{"compound": "orthorhombic ordered Ba₀.₅Sr₀.₅ZrO₃", "space_group": "Amm2", "system": "(100) plane strained biaxially by -3%", "method": "PBEsol", "cell parameter a [Å]": 8.439, "b lattice parameter [Å]": 5.701, "unit cell dimension c [Å]": 5.717, "mass density [g cm⁻³]": 6.078, "avg. NN distance r_NN [Å]": 2.203, "shortest O–neighbor distance in the first coordination shell [Å]": 2.019}
{"compound": "Co2ZrSi2", "space_group": "I4/mmm", "method": "PBE", "cell parameter a [Å]": 3.743, "unit cell dimension c [Å]": 9.666, "mass density [g cm⁻³]": 6.507, "avg. NN distance r_NN [Å]": 2.374}
{"compound": "monoclinic SnCl₄", "space_group": "P2/c", "system": "(001) plane strained biaxially by +1.6%", "method": "r2SCAN+D3(BJ)", "cell parameter a [Å]": 6.407, "b lattice parameter [Å]": 7.307, "unit cell dimension c [Å]": 6.168, "mass density [g cm⁻³]": 3.178, "avg. NN distance r_NN [Å]": 2.396, "shortest Cl–neighbor distance in the first coordination shell [Å]": 2.322}
{"compound": "tetragonal Pb₂GaSbO₆", "space_group": "P4/mmm", "system": "ε_[110] = +0.75%, uniaxial", "method": "PBEsol", "cell parameter a [Å]": 3.967, "unit cell dimension c [Å]": 7.990, "mass density [g cm⁻³]": 9.271, "avg. NN distance r_NN [Å]": 2.111, "shortest Ga–neighbor distance in the first coordination shell [Å]": 1.983, "maximum first-shell bond length around gallium [Å]": 2.029}
{"compound": "orthorhombic ordered Hf₀.₂₅Zr₀.₇₅Se₂", "space_group": "Cmmm", "method": "PBEsol", "cell parameter a [Å]": 8.294, "b lattice parameter [Å]": 13.23, "unit cell dimension c [Å]": 4.929, "mass density [g cm⁻³]": 6.655, "avg. NN distance r_NN [Å]": 2.744}
{"compound": "Cu3FeSi4", "space_group": "R3", "system": "at 7.5 GPa", "method": "PBE", "cell parameter a [Å]": 6.637, "unit cell dimension c [Å]": 7.485, "mass density [g cm⁻³]": 6.260, "avg. NN distance r_NN [Å]": 2.388, "shortest Fe–neighbor distance in the first coordination shell [Å]": 2.353, "maximum first-shell bond length around iron [Å]": 2.806}
{"compound": "ScMn2AlAs", "space_group": "I4mm", "system": "no spin", "method": "PBEsol", "cell parameter a [Å]": 3.754, "unit cell dimension c [Å]": 10.53, "mass density [g cm⁻³]": 5.746, "avg. NN distance r_NN [Å]": 2.448}
{"compound": "NdTaO4", "space_group": "P2/c", "system": "-2% biaxial strain in the (010) plane", "experiment": "NdTaO4 (P2/c): a = 5.24 Å (on the paper's own axes)", "method": "PBEsol", "cell parameter a [Å]": 5.104, "b lattice parameter [Å]": 5.694, "unit cell dimension c [Å]": 5.276, "mass density [g cm⁻³]": 8.496, "avg. NN distance r_NN [Å]": 1.984, "shortest Ta–neighbor distance in the first coordination shell [Å]": 1.880}
{"compound": "hexagonal FeCoSn₂", "space_group": "P6/mmm", "system": "(0001) plane strained biaxially by +2.4%", "method": "PBE", "cell parameter a [Å]": 5.413, "unit cell dimension c [Å]": 8.615, "mass density [g cm⁻³]": 8.026, "avg. NN distance r_NN [Å]": 2.647, "shortest Fe–neighbor distance in the first coordination shell [Å]": 2.706, "maximum first-shell bond length around iron [Å]": 2.717}
{"compound": "orthorhombic TlGaPAs", "space_group": "Pmm2", "system": "(001) plane strained biaxially by +0.75%", "method": "PBEsol", "cell parameter a [Å]": 4.112, "b lattice parameter [Å]": 4.154, "unit cell dimension c [Å]": 5.838, "mass density [g cm⁻³]": 6.329, "avg. NN distance r_NN [Å]": 2.473, "shortest Tl–neighbor distance in the first coordination shell [Å]": 2.592}
{"compound": "orthorhombic MoVC₂", "space_group": "Pmma", "system": "(010) plane strained biaxially by +1%", "method": "PBE", "cell parameter a [Å]": 5.579, "b lattice parameter [Å]": 2.868, "unit cell dimension c [Å]": 5.052, "mass density [g cm⁻³]": 7.024, "avg. NN distance r_NN [Å]": 2.160, "shortest V–neighbor distance in the first coordination shell [Å]": 2.146}
{"compound": "Ag5In3Sb4", "space_group": "Pmm2", "system": "+1.6% biaxial strain in the (001) plane", "method": "PBEsol", "cell parameter a [Å]": 4.182, "b lattice parameter [Å]": 4.208, "unit cell dimension c [Å]": 15.61, "mass density [g cm⁻³]": 8.285, "avg. NN distance r_NN [Å]": 2.954, "shortest Ag–neighbor distance in the first coordination shell [Å]": 2.868}
{"compound": "tetragonal CuInO₂", "space_group": "P4/mmm", "system": "under 12 GPa pressure", "method": "PBE", "cell parameter a [Å]": 3.910, "unit cell dimension c [Å]": 2.952, "mass density [g cm⁻³]": 7.740, "avg. NN distance r_NN [Å]": 2.079}
{"compound": "monoclinic Na₂CoGaO₄", "space_group": "C2/m", "method": "PBEsol", "cell parameter a [Å]": 10.61, "b lattice parameter [Å]": 2.939, "unit cell dimension c [Å]": 5.080, "mass density [g cm⁻³]": 5.066, "avg. NN distance r_NN [Å]": 2.044, "β (conventional cell) [degrees]": 99.01}
{"compound": "orthorhombic Ti₃VSi₄", "space_group": "Pmmm", "method": "PBE", "cell parameter a [Å]": 3.534, "b lattice parameter [Å]": 4.259, "unit cell dimension c [Å]": 7.559, "mass density [g cm⁻³]": 4.479, "avg. NN distance r_NN [Å]": 2.574, "shortest V–neighbor distance in the first coordination shell [Å]": 2.557}
{"compound": "trigonal Cs₄Cu₆Te₅", "space_group": "P31m", "method": "PBE", "cell parameter a [Å]": 10.69, "unit cell dimension c [Å]": 6.246, "mass density [g cm⁻³]": 4.163, "avg. NN distance r_NN [Å]": 2.825, "shortest Te–neighbor distance in the first coordination shell [Å]": 2.454, "maximum first-shell bond length around tellurium [Å]": 2.476}
{"compound": "trigonal TiYO₃", "space_group": "P3m1", "system": "under 10 GPa pressure", "method": "PBE", "cell parameter a [Å]": 3.454, "unit cell dimension c [Å]": 5.475, "mass density [g cm⁻³]": 5.424, "avg. NN distance r_NN [Å]": 2.104, "shortest O–neighbor distance in the first coordination shell [Å]": 1.995, "maximum first-shell bond length around oxygen [Å]": 2.878}
{"compound": "monoclinic BiBr₃", "space_group": "P2₁/c", "experiment": "a = 6.756, b = 9.848, c = 8.429 Å (diffraction, on the paper's own axes), density 5720 kg/m³ (298 K)", "method": "PBE+D3(BJ)", "cell parameter a [Å]": 6.851, "b lattice parameter [Å]": 12.39, "unit cell dimension c [Å]": 7.155, "mass density [g cm⁻³]": 5.224, "avg. NN distance r_NN [Å]": 2.885, "β (conventional cell) [degrees]": 110.1}
{"compound": "triclinic K₄PbO₄", "space_group": "P1̄", "experiment": "a = 6.586, b = 6.584, c = 9.866 Å (diffraction, on the paper's own axes)", "method": "r2SCAN", "cell parameter a [Å]": 6.585, "b lattice parameter [Å]": 6.593, "unit cell dimension c [Å]": 9.898, "mass density [g cm⁻³]": 3.778, "avg. NN distance r_NN [Å]": 2.346, "shortest O–neighbor distance in the first coordination shell [Å]": 2.075}
{"compound": "tetragonal LaLuAl₂O₆", "space_group": "I4̄2m", "system": "(001) plane strained biaxially by +2%", "method": "PBEsol", "cell parameter a [Å]": 5.335, "unit cell dimension c [Å]": 7.402, "mass density [g cm⁻³]": 7.313, "avg. NN distance r_NN [Å]": 1.987, "shortest Lu–neighbor distance in the first coordination shell [Å]": 2.257, "maximum first-shell bond length around lutetium [Å]": 2.257}
{"compound": "tetragonal CsPbBrCl₂", "space_group": "P4/mmm", "system": "ε_[001] = +0.75%, uniaxial", "method": "PBEsol", "cell parameter a [Å]": 5.613, "unit cell dimension c [Å]": 5.946, "mass density [g cm⁻³]": 4.351, "avg. NN distance r_NN [Å]": 3.072, "shortest Cs–neighbor distance in the first coordination shell [Å]": 3.969, "maximum first-shell bond length around cesium [Å]": 4.089}
{"compound": "Ba3IrMn2O9", "space_group": "R3m", "method": "PBEsol", "cell parameter a [Å]": 5.623, "unit cell dimension c [Å]": 21.38, "mass density [g cm⁻³]": 7.302, "avg. NN distance r_NN [Å]": 2.101, "shortest Ba–neighbor distance in the first coordination shell [Å]": 2.811, "maximum first-shell bond length around barium [Å]": 3.540}
{"compound": "monoclinic Zr₂TiN₃", "space_group": "C2/m", "system": "ε_[010] = -1.6%, uniaxial", "method": "PBE", "cell parameter a [Å]": 16.59, "b lattice parameter [Å]": 3.128, "unit cell dimension c [Å]": 5.518, "mass density [g cm⁻³]": 6.703, "avg. NN distance r_NN [Å]": 2.211, "shortest N–neighbor distance in the first coordination shell [Å]": 2.161}
{"compound": "tetragonal Ta₃Nb₄Ru₇", "space_group": "P4mm", "system": "(001) plane strained biaxially by +1.5%", "method": "PBE", "cell parameter a [Å]": 3.106, "unit cell dimension c [Å]": 23.55, "mass density [g cm⁻³]": 11.86, "avg. NN distance r_NN [Å]": 2.723, "shortest Ru–neighbor distance in the first coordination shell [Å]": 2.663, "maximum first-shell bond length around ruthenium [Å]": 3.193}